Calculated properties

tetragonal BaPt2Al2(103) slab in P4/nmm / r²SCAN / work function 3.24 eV
B2 IrAl(210) slab in Pm-3m / r²SCAN / work function 4.59 eV
rhombohedral LuSc4N5(0001) slab in R-3m / r²SCAN / work function 2.30 eV
cubic YAc3(110) slab in Pm-3m / GGA-PBE / work function 2.92 eV
cubic Th3Sn(211) slab in Pm-3n / GGA-PBE / work function 3.30 eV
bcc wolfram(110) slab / GGA-PBE / work function 4.79 eV; vs expt.: work function = 5.22 eV (bcc, (110) face)
cubic Au2ZrGa(211) slab in Fm-3m / r²SCAN / work function 4.32 eV
fcc lanthanum metal(111) slab in Fm-3m / GGA-PBE / work function 3.17 eV; vs expt.: La (A3 (hexagonal), P63/mmc): work function = 3.3 eV (thermionic emission)
tetragonal LaPdBi(111) slab in P4/nmm / r²SCAN / work function 3.37 eV
AcGaGe in P63/mmc, (10-12) surface / r²SCAN / work function 3.57 eV
rhombohedral La2Ir3Al(10-11) slab in R-3m / GGA-PBE / work function 2.95 eV
cubic La2NiCu(110) slab in Fm-3m, no spin / r²SCAN / work function 2.62 eV
orthorhombic LuNi(010) slab in Cmcm, no spin / GGA-PBE / work function 2.97 eV
tetragonal BaRu2Ge2(001) slab in I4/mmm / GGA-PBE / work function 1.69 eV
trigonal YAl2Si2(11-20) slab in P-3m1 / r²SCAN / work function 4.12 eV
hexagonal Ba3ScTe2Se3(21-30) slab in P63/mcm / r²SCAN+rVV10 / work function 2.25 eV
orthorhombic ThNi(001) slab in Pnma, no spin / GGA-PBE / work function 3.05 eV
cubic Ba2PdAg(210) slab in Fm-3m / r²SCAN / work function 2.09 eV
cubic YRe2(111) slab in Fd-3m / GGA-PBE / work function 2.64 eV
rhombohedral KTiO2(10-14) slab in R-3m / GGA-PBE / work function 1.92 eV
orthorhombic IrPtSi(111) slab in Pnma / r²SCAN / work function 5.16 eV
trigonal Au6In3Pb(0001) slab in P-3m1 / r²SCAN+rVV10 / work function 3.82 eV
hexagonal protactinium carbide(0001) slab in P63/mmc / r²SCAN+rVV10 / work function 2.50 eV
cubic BaSrPd2(110) slab in Fm-3m / r²SCAN / work function 2.48 eV
B2 HfPt(100) slab / r²SCAN / work function 4.53 eV
Th2Sn in P63/mmc, (10-12) surface / GGA-PBE / work function 3.44 eV
orthorhombic ScSeS(011) slab in Immm / GGA-PBE / work function 5.26 eV
CrMn in Pm-3m, (211) surface / r²SCAN+rVV10 / work function 4.08 eV
cubic BaPd(110) slab in Pm-3m / GGA-PBE / work function 2.44 eV
tetragonal Hf2Pd(103) slab in I4/mmm / r²SCAN+rVV10 / work function 4.14 eV
tetragonal K2Yb5Si12(001) slab in P-4m2 / r²SCAN+rVV10 / work function 1.88 eV
orthorhombic BaNiN(010) slab in Pbcm / r²SCAN / work function 1.94 eV